Calculated properties

Crystal & Symmetry & System & Theory & Remark & Result & experimental value \\
\hline
Ca$_3$AlO & Pm$\bar{3}$m, No. 221 & uniaxial strain ε = -0.5% along [110] & HSE03 & doubtful: the k-mesh, or the interpolation on it, may be too coarse & energy difference ΔE with respect to the unstrained lattice 0.193 meV per atom; uniaxial stress (tension positive) -0.541 GPa & - \\
Ir$_4$Pd$_2$In$_5$Ga & I4/mmm, No. 139 & - & PET-OMAD-S (machine-learned potential) & - & ΔH$_f$ -0.25 eV per atom & - \\
Hf3Ge3N8 & R-3m & +3% biaxial strain in the (11-20) plane, other dimensions held & HSE06 & - & calculated bandgap energy 2.32 eV & - \\
InSb-I & - & uniaxial strain ε = +1% along [110] & r²SCAN & - & V/N 35.4 Å³ per atom & unstrained InSb (F-43m): volume = 34.12 Å³/atom (diffraction) \\
Ag2AuIn & F-43m & - & WC & - & ΔH$_f$ -0.11 eV per atom & - \\
Ca$_3$HfZr$_2$Sb$_6$ & Cm, No. 8 & - & PBEsol & - & K$_0$ 59 GPa & - \\
MgLaPd$_2$ & P4/mmm, No. 123 & - & r²SCAN & - & density 7.719 g/cm³; average nearest-neighbor distance ⟨d$_{NN}$⟩ 2.901 Å; unit-cell edge length a 3.449 Å; c-axis length 6.802 Å; mean bond length between the Mg site and its 14 nearest neighbours 3.082 Å & - \\
zinc-blende CdTe & F-43m & +2% uniaxial strain along [001] & PBEsol & without LO-TO splitting & highest-frequency Γ mode without LO–TO splitting 142 cm⁻¹ & unstrained CdTe (F-43m): highest zone-centre phonon = 141 cm⁻¹ (Raman scattering) \\
NiPdAg$_2$O$_4$ & P2/m, No. 10 & (001)-plane biaxial strain: +1% & PET-MAD-S 1.6 (machine-learned potential) & without LO-TO splitting & highest-frequency Γ mode without LO–TO splitting 670 cm⁻¹ & - \\
In$_2$Al$_3$N$_4$Sb & R3m, No. 160 & - & PBEsol & without LO-TO splitting & highest-frequency Γ mode without LO–TO splitting 745 cm⁻¹ & - \\
Y$_2$InBiO$_7$ & Ama2, No. 40 & - & r²SCAN & - & m$_e$* 0.43 mₑ & - \\
Na3TeO3F3 & R3 & - & r²SCAN & - & ΔH$_f$ -2.10 eV per atom & - \\
Pb$_3$MgSe$_2$Te$_2$ & R3m, No. 160 & - & GFN1-xTB (tight binding) & - & V/N 26.2 Å³ per atom & - \\
SrLiZn & P4/nmm, No. 129 & - & WC & - & DOS within ~0.2 eV of E$_F$ 0.835 states/eV per atom & - \\
CdAgRhH$_6$ & F$\bar{4}$3m, No. 216 & - & LDA & - & calculated bandgap energy 1.81 eV & - \\
ScCuPb & F$\bar{4}$3m, No. 216 & - & LDA & - & ΔH$_f$ -0.44 eV per atom & - \\
Na$_2$YSbS$_4$ & P2/m, No. 10 & - & PBEsol & - & ΔH$_f$ -1.30 eV per atom & - \\
MoIr & P4/mmm, No. 123 & - & SevenNet-l3i5 (machine-learned potential) & - & V/N 15.1 Å³ per atom & MoIr (Pmma): volume = 14.64 Å³/atom (diffraction) \\
SrRuPb$_2$O$_6$ & R$\bar{3}$, No. 148 & - & OFR2 & - & DOS within ~0.2 eV of E$_F$ 0.291 states/eV per atom; spin polarisation in the vicinity of the Fermi level 50.17 %; maximum site-projected spin moment 1.307 μB & - \\
Sr$_4$NiPtCu$_2$P$_4$ & Imm2, No. 44 & - & r²SCAN & - & unit-cell edge length a 4.034 Å; unit-cell parameter b 17.68 Å; c-axis length 6.990 Å; density 5.695 g/cm³; average nearest-neighbor distance ⟨d$_{NN}$⟩ 2.585 Å; minimum first-shell distance around P 2.212 Å & - \\
ScPd$_2$Ga$_2$ & P$\bar{3}$m1, No. 164 & - & LDA & - & calculated bandgap energy 0.00 eV & - \\
ScAlSi & Cmcm & - & r²SCAN & - & DOS within ~0.2 eV of E$_F$ 0.291 states/eV per atom; direction-averaged ω$_p$ 4.189 eV; ⟨ρλ⟩ (orientational average) 18.33 10⁻¹⁶ Ω m² & - \\
Zr6Cr3NiIr2 & Cmmm & - & r²SCAN & - & V/N 17.4 Å³ per atom & - \\
YLaPdCu & F-43m & - & HSE06 & - & lowest optical-branch frequency at the BZ center (negative for an imaginary mode) 49.81 cm⁻¹ & - \\